Computed values

BiAs₇S₁₂ (No. 6), -1.6% (010) biaxial strain
functional: DFT (LDA)
computed energy band gap: 0.8 eV

HfTiNi₂Cu₂In₂ (No. 82)
functional: BEEF-vdW
remark: doubtful: it includes the strain energy of another functional's geometry
ΔE relative to the P4̄m2 ordered structure (100% unlike pairs): 103.4 meV per atom

Ta₂MoSe₄Te₂ (No. 156)
functional: r2SCAN+rVV10
electronic DOS in a window of about ±0.2 eV centered on the Fermi energy: 0.646 states/eV per atom

CaTl₂Po₄ (No. 139)
functional: PET-MAD-S 1.6 (machine-learned potential)
remark: without LO-TO splitting
highest optical phonon frequency at Γ: 90 1/cm

MgY₂Ag (No. 225)
functional: PET-OMat-S (machine-learned potential)
volume per atom: 26 Å3/atom

Cd₄Bi₂O (No. 139)
functional: DFT (LDA)
remark: doubtful: it includes the strain energy of another functional's geometry
E_f: -0.2 eV per atom

Ca4PtAg (C2/c), +0.8% biaxial strain in the (001) plane
functional: DFT-r2SCAN
maximum first-shell bond length around platinum: 3.355 Å
strain perpendicular to the (001) plane: -0.496 %

Fe₂Pt₃Mn₂ (No. 12)
functional: DFT-PBEsol
remark: not the ground state
ρ_calc: 14.04 g cm⁻³
mean distance to the closest neighbouring atom: 2.570 Å
lattice constant a: 9.158 Å
b: 2.757 Å
length of lattice vector c: 7.570 Å
conventional-cell β: 92.99 degrees

ScAg₂O₄ (No. 88), [001] axis strained uniaxially by +1.5%
functional: DFT-r2SCAN
average transverse strain: -0.443 %

lutetium polonide (LuPo) (No. 194)
functional: LDA+SOC
remark: doubtful
avg. Fermi velocity v_F: 3.902 10⁵ m/s

InLuGe2O7 (C2/m)
functional: DFT-r2SCAN
average electron effective mass: 0.35 m₀

Cu₃ScAl₂Se₆ (No. 5)
functional: r2SCAN+D3(BJ)-ATM
volume per atom: 22 Å3/atom

ZnAl₂SnN₄ (No. 1)
functional: DFT-HSE06
E_f: -0.7 eV per atom

CaMoO4 (I41/a), at 16 GPa
functional: DFT-PBEsol
volume per atom: 11 Å3/atom
measured: CaMoO4 (I41/a) at ambient pressure: volume 12.98 Å³/atom (diffraction)

HfMnIr₂Co₂Ga₂ (No. 115)
functional: PET-OMat-S (machine-learned potential)
single-crystal elastic constant C44: 101.6 GPa
VRH Poisson's ratio: 0.348
speed of sound (longitudinal, polycrystalline): 4.591 km s⁻¹
transverse elastic wave velocity in the polycrystal: 2.216 km s⁻¹
Debye temperature (elastic): 307.5 K

V₄Ru₈Ga₃Si (No. 47)
functional: DFT-r2SCAN
volume per atom: 13 Å3/atom

TaRh₂Al₅ (No. 139), at a pressure of 6 GPa
functional: DFT-HSE06
computed energy band gap: 0.0 eV

KMnAs (P4/nmm), at 4.5 GPa
functional: PET-OMat-S (machine-learned potential)
remark: doubtful: it relaxed to a cell whose proportions differ from the given one's by over 8%
volume per atom: 21 Å3/atom

silver aluminium sulfide (AgAlS₂) (No. 38)
functional: DFT-PBEsol
electronic DOS in a window of about ±0.4 eV centered on the Fermi energy: 0.116 states/eV per atom

KLaCl₄ (No. 123), lattice parameters set to KLaBr₄ values
functional: DFT-HSE06
computed min. direct gap: 5.270 eV
Hill shear modulus: 7.52 GPa
isotropic Young's modulus in the Voigt–Reuss–Hill (VRH) scheme: 18.79 GPa
single-crystal elastic constant C11: 35.13 GPa
single-crystal elastic constant C12: 16.24 GPa
single-crystal elastic constant C13: 0.11 GPa

Ba₂GaTaO₆ (No. 139), lattice parameters set to Sr₂GaTaO₆ values
functional: DFT-PBEsol
remark: without LO-TO splitting
highest optical phonon frequency at Γ: 860 1/cm

Zr₃Se₅Te (No. 146)
functional: r2SCAN+D3(BJ)
E_f: -1.5 eV per atom

Co₄Ga (No. 87), -1.2% (001) biaxial strain
functional: MACE-MPA-0 (machine-learned potential)
volume per atom: 11 Å3/atom

Cd2ZnC10N4O8H14Cl4 (P-1)
functional: PET-OMat-S (machine-learned potential)
lowest zone-centre optic mode frequency (negative when imaginary): 47.84 1/cm